Computed values

Compound; Symmetry; Theory; Remark; Result; measured
Ni10Co5O16; R-3m; r2SCAN+U; -; B_0 198 GPa; -
Sr3LuScO6; R-3c; an estimate of Ce³⁺'s light (PBEsol ΔSCF and a learned potential's force constants); -; "estimated ΔE_Stokes(Ce³⁺) 0.19 eV; estimated FWHM of each of the two Ce³⁺ emission bands at 300 K 189 meV"; -
MoAu₂B₄(0001) surface; P3̄m1, #164; r2SCAN; -; WF 5.61 eV; -
In₄SnSe₂S₆; Cm, #8; r2SCAN; -; volume 24.3 Å³/atom; -
RbSnP; P63mc; r2SCAN; -; calculated band gap 0.99 eV; -
alpha-Gd₂Si₂O₇; -; r2SCAN; -; volume 12.3 Å³/atom; volume = 12.29 Å³/atom (diffraction)
Ta₂₂TlGa₅SnC₁₆; P3m1, #156; r2SCAN; -; heat of formation -0.61 eV atom⁻¹; -
VGaAl₂(110) surface; I4̄m2, #119; r2SCAN+rVV10; -; γ_surf 2.00 J m⁻²; -
ScMnB₂; Pnma, #62; r2SCAN; -; B_0 151 GPa; -
InGaS2; C2/c; r2SCAN+rVV10; -; volume 24.6 Å³/atom; -
Al₃VO₆; C2, #5; r2SCAN+U; -; "density 4.25 g/cm^3; E_hull (compound itself excluded from the hull) 16 meV atom⁻¹"; -
Lu2Nb3N; P4/nmm; r2SCAN; the magnetic order is undecided; net magnetization 0.01 μB/atom; -
ThNi₃; P6₃/mmc, #194; r2SCAN+rVV10; -; heat of formation -0.31 eV atom⁻¹; -
Ba₃Al₁₂S₂₀(100) surface; Pm, #6; r2SCAN; perhaps lowered by a distortion; γ_surf 0.55 J m⁻²; -
Zr₄MoGe₃(112) surface; I4/mcm, #140; r2SCAN; -; WF 3.78 eV; -
KPt5; P6/mmm; r2SCAN; -; "modulus of rigidity 72 GPa; Young's modulus 187 GPa"; -